Computed values

DFT-r2SCAN gives Al-site Sn in cesium lithium aluminum chloride Cs2LiAlCl6 (P-3m1) (16.7% Sn) a net spin moment of the cell of 1 μB and a largest spin moment on one atom of 0.306 μB.
DFT-PBEsol gives the rubidium manganese fluoride Rb2MnF5 (P4/mmm) a largest spin moment on one atom of 3.279 μB. Experimentally, it has an ordered moment of 3.3 μB (for Mn, give or take 0.1, by neutron diffraction, on a powder).
DFT-HSE06 predicts that the (110) surface of Hf3Fe2Cu (P4/mmm) (10.9 Å film) has a work function of 4.22 eV.
DFT (LDA) gives a neutral Sb vacancy (site 1 of 2) in ScBiSb2Te6 (Cm) (30-atom cell) (remark: doubtful: the moment doesn't fit the electron count, so bands are partly filled on this k-mesh) a net spin moment of the cell of 0.587 μB and a largest spin moment on one atom of 0.143 μB.